Simulation summary

CuCrS2 (space group R3m) was studied in DFT (r2SCAN), where its theoretical minimum vertical gap between the valence and conduction bands equals 1.25 eV. In the lab, CuCrS2 (R3m) shows a smallest direct gap of 1.21 eV (nanostructure, UV-vis-NIR absorption). LuOF (space group F$\bar{4}$3m, No. 216) was studied in hybrid DFT (HSE06), where its theoretical minimum vertical gap between the valence and conduction bands equals 7.38 eV and its density ρ equals 9.37 g cm⁻³.